Crystal & Space group & Method & Remark & Result & lab value \\
\hline
tetragonal Mg$_{3}$MnSe$_{4}$ & P$\bar{4}$2m, no. 111 & r²SCAN & - & magnetic moment 0.0 μB per atom & - \\
rhombohedral potassium calcium triiodide (KCaI$_{3}$) & R$\bar{3}$, no. 148 & MS-PBEl & doubtful & direction-averaged hole mass m$_{h}$ (harmonic mean) 1.535 m0 & - \\
monoclinic Cd$_{3}$CsLiO$_{4}$ & Cm, no. 8 & PBEsol & doubtful & average ε$_{∞}$ 5.217; directionally averaged long-wavelength refractive index 2.284 & - \\
WAg5 & R32 & HSE06 & doubtful: the cells may be in different spin or electronic states, so their differences needn't come from the stated change & density of electronic states g(E) within roughly 0.2 eV on either side of the Fermi level 0.701 states/eV per atom & - \\
layered LiRhO2 & R-3m & HSE06@PBE & - & theoretical energy gap 3.3 eV & - \\
monoclinic S$_{4}$SnW & P2/m, no. 10 & BEEF-vdW & - & min. optical phonon freq. at Γ (imag. as negative) -52.14 cm-1 & - \\
trigonal HfSeTe & P3m1, no. 156 & r2SCAN+D3(BJ)-ATM & - & volume 28 Å³/atom & - \\
monoclinic strontium triarsenide (SrAs$_{3}$) & C2/m, no. 12 & r²SCAN & - & ρ 5.087 g/cm3; mean nearest-neighbor separation 2.619 angstrom; a 9.655 angstrom; unit-cell parameter b 7.721 angstrom; lattice constant c 5.936 angstrom; lattice angle β of the conventional cell 112.8 degrees & a = 9.6, b = 7.65, c = 5.86 Å (295 K, powder X-ray diffraction, on the paper's own axes) \\